[HSE06] manganese monosulfide (MnS) [P63/mmc], at 15 gigapascals: magnetic moment = 0.0 Bohr magnetons per atom
[r2SCAN] HfZr2MoC2N2 [Cm], +2.25% biaxial strain in the (001) plane, other dimensions held: DOS near E_F (about ±0.2 eV) = 0.457 states/eV per atom, strain energy = 19.99 meV per atom, average in-plane normal stress (+ tensile, − compressive) = 10.84 GPa
[LDA] Nb2CN [P4/nmm] (remark: doubtful): DOS near E_F (about ±0.4 eV) = 0.459 states/eV per atom
[PBE] Ga2AlP3 [P3m1]: effective mass of electrons = 0.40 mₑ
[PBEsol] Ag2CuSn [Pmn21], biaxial ε_∥ = -0.5%, (001) plane: calculated E_gap = 0.0 eV
[rev-vdW-DF2] ordered W0.25Mo0.75Se0.5Te1.5 [P3m1] (remark: doubtful): effective mass of electrons = 0.50 mₑ
[r2SCAN] strontium digallide (SrGa2) [P6/mmm], uniaxial [1-100] strain of -4.5% (remark: doubtful): strain energy = 22.93 meV per atom
[PET-OMAD-S (machine-learned potential)] MgZn2O3 [Imm2], biaxial ε_∥ = -0.8%, (001) plane: V/N = 12 Å³/atom
[PBE] Y4Sc2InBN8 [Pm]: enthalpy of formation = -1.3 eV atom⁻¹
[PBE] Nd2Co7C3 [P6/mmm]: V/N = 12 Å³/atom
[r2SCAN] Hf2ZrGeO8 [P2/m], biaxial ε_∥ = -1%, (001) plane: cell parameter a = 4.672 angstrom, cell parameter along the b axis = 3.126 angstrom, lattice constant c = 9.590 angstrom, density = 7.694 g cm⁻³, mean nearest-neighbour distance = 1.993 angstrom, smallest first-neighbour distance of zirconium = 2.073 angstrom
[LDA] α-caesium chloride [Pm-3m], biaxial ε_∥ = +1%, (001) plane (remark: without LO-TO splitting): maximum zone-center phonon frequency (no LO-TO splitting) = 108 1/cm [expt.: CsCl (Pm-3m): highest zone-centre phonon 101 cm⁻¹ (film, far-infrared transmission)]
[PBE] lanthanum copper oxysulfide (LaCuOS) [P4/nmm], biaxial ε_∥ = +1%, (110) plane: V/N = 17 Å³/atom [expt.: unstrained LaCuOS (P4/nmm): volume 17.00 Å³/atom (diffraction)]
[PBE] spinel cadmium thiochromite, biaxial ε_∥ = +1%, (001) plane: density = 4.145 g cm⁻³, mean nearest-neighbour distance = 2.436 angstrom, smallest first-neighbour distance of chromium = 2.420 angstrom, longest Cr–X distance (X = first-shell neighbor) = 2.434 angstrom, relative change in the (001) interplanar spacing = -1.221 % [expt.: unstrained CdCr2S4 (spinel, Fd-3m): density 4.23 g/cm³ (experimental density)]
[HSE06@PBE] Y2HfGeO7 [Cm], at 5 gigapascals: calculated minimum direct band gap = 3.789 eV
[PBE] Sn3Ge2C [Imm2]: DOS near E_F (about ±0.2 eV) = 0.111 states/eV per atom